DFT results

When Ba2ZrSnO6 (I4/m) (on the lattice of Sr2ZrSnO6) is calculated with DFT (PBEsol), the mean distance to the nearest neighbour is 2.182 Å and the mean distance from the Ba site to its 8 nearest neighbours is 2.831 Å.
We ran DFT (PBEsol) on W2MoSi6 (C222) (-1.6% biaxial strain in the (100) plane) and found that its energy relative to the unstrained cell is 12.01 meV/atom and its mean in-plane stress, positive in tension is -9.220 GPa.
We ran DFT (PBEsol) on AlGa₂As₃ (No. 8) (fixed Ga₂AlP₃ cell) and found that its mean distance to the nearest neighbour is 2.358 Å and its mean distance from the As site to its 4 nearest neighbours is 2.360 Å.
When AlCoIrTi (No. 99) is calculated with r2SCAN meta-GGA, the volume is 13.3 Å³ per atom.
We ran DFT (PBE) on LaTaO4 (P2/c) and found that its hole mass (harmonic mean over directions) is 1.918 m_e.
When titanium orthosilicate (TiSiO₄) (No. 5) is calculated with MS2 (remark: doubtful), the electron effective mass is 6.36 electron masses.
When Bi₂La (No. 64) is calculated with DFT (PBEsol), the formation energy is -0.75 eV per atom.
When ZnMgGeSb₂ (No. 187) (at p = 1 GPa) is calculated with r2SCAN meta-GGA, the change in volume is -2.345 %.
We ran DFT (PBEsol) on Sn₂La₃Ca₃ (No. 47) (-1.5% equibiaxial strain in (001)) and found that its lattice constant a is 4.833 Å, its lattice constant b is 4.890 Å, its lattice constant c is 10.17 Å, its density is 5.351 g/cm³, its mean distance to the nearest neighbour is 3.438 Å and its shortest distance from La to its first shell of neighbours is 3.438 Å.
When InBSF₄ (No. 216) is calculated with SevenNet-l3i5 (machine-learned potential), the lowest optical phonon at the zone centre (negative if imaginary) is -100.0 cm⁻¹.
Measurements on YNbO4 (C2/c) find a volume of 12.22 Å³/atom (diffraction). We ran r2SCAN meta-GGA on yttrium niobate (YNbO₄) (No. 115) and found that its volume is 11.5 Å³ per atom.
Measurements on SnFeRu2 (Fm-3m) find an ordered moment of 3.16 μB (for Fe, at 15 K, by neutron diffraction, on a powder). When L21 SnFeRu₂ ((001)-plane biaxial strain: +2.4%, cell clamped out of plane) is calculated with DFT-LDA, the density of states within about 0.2 eV of the Fermi level is 0.819 states/eV per atom, the mean Fermi velocity is 2.979 10⁵ m/s, the spin polarisation near the Fermi level is 43.48 % and the largest spin moment on one atom is 3.023 μB.
We ran MACE-MPA-0+D3(BJ) (machine-learned potential) on Ti₃CaBa₂O₉ (No. 65) and found that its bulk modulus is 183 GPa.
When AgNa₄Cl₅ (No. 71) is calculated with PET-OMat-S (machine-learned potential), the formation energy is -1.68 eV per atom.
We ran MACE-MPA-0 (machine-learned potential) on MoWO₆ (No. 99) (remark: without LO-TO splitting) and found that its highest zone-center phonon is 964 cm⁻¹.
As measured, unstrained Lu2Si2O7 (C2/m) has an optical gap of 7.15 eV (10 K, exciton peak in synchrotron VUV luminescence excitation). When C-type lutetium pyrosilicate (ε_[100] = -2.4%, uniaxial) is calculated with PBE0@PBE, the computed band gap is 7.52 eV.
When Cd₂SeTe (No. 123) is calculated with PW91, the computed band gap is 0.00 eV.
When PbGe₁₁ (No. 156) is calculated with PET-OMAD-S (machine-learned potential), the elastic constant C44 is 26.80 GPa.
When HfZr₂O₆ (No. 164) is calculated with SevenNet-0 (machine-learned potential), the formation energy is -3.38 eV per atom.
We ran PBE0@PBE on a 2D sheet of Bi₂Te₂S (biaxial strain ε∥ = +1%) and found that its ionization energy is 6.27 eV.
When In₉Mn₂Nd (No. 65) is calculated with DFT (PBE), the formation energy is 0.03 eV per atom.
We ran PET-OMat-S (machine-learned potential) on CoMnLa (No. 74) (-3% equibiaxial strain in (001)) and found that its energy relative to the unstrained cell is 9.038 meV/atom and its mean in-plane stress, positive in tension is -2.407 GPa.
We ran SevenNet-l3i5 (machine-learned potential) on FeRuS₄ (No. 10) (+1% equibiaxial strain in (010)) and found that its energy relative to the unstrained cell is 2.141 meV/atom and its mean in-plane stress, positive in tension is 2.301 GPa.
Measurements on HgSe (F-43m) find a highest zone-centre phonon of 133 cm⁻¹ (90 K, Raman scattering). We ran Stillinger-Weber (force field) on wurtzite mercuric selenide (remark: without LO-TO splitting) and found that its highest zone-center phonon is 216 cm⁻¹.